Simulation summary

## Ge2TiSnO6 (Fm-3m)
r2SCAN results
calculated minimum direct energy gap: 2.209 eV

## Ir3CuAl4 (I4/mmm), I4/mmm order with 50% unlike pairs
vdW-DF-C09 results
remark: doubtful: it includes the strain energy of another functional's geometry
formation energy: -0.79 eV atom⁻¹

## YGaF6 (Fm-3m)
r2SCAN results
remark: doubtful
hole effective mass (harmonic mean over directions): 3.837 m₀

## Ag2Cu3CoSn2 (Pm), at 8 GPa
PBEsol results
D(E) averaged from about 0.2 eV below to about 0.2 eV above EF: 0.482 states/eV per atom

## Sc2VPO8 (I-4m2), at 1.5 GPa
PBEsol results
calculated minimum direct energy gap: 2.861 eV
measured: ScV0.5P0.5O4 (alloy, I41/amd) at ambient pressure: band gap 3.46 eV (295 K, diffuse reflectance)

## Ba2TiNbO6 (P4/mmm)
r2SCAN+rVV10 results
calculated VBM–CBM gap: 0.00 eV

## TaS2 (Fmm2)
r2SCAN+D3(BJ)-ATM results
mean atomic volume: 19.9 Å^3/atom
measured: TaS2 (P63/mmc): volume 19.18 Å³/atom (diffraction)

## Nb4MnRu (Pmmn)
AM05 results
remark: doubtful: it includes the strain energy of another functional's geometry
formation energy: -0.12 eV atom⁻¹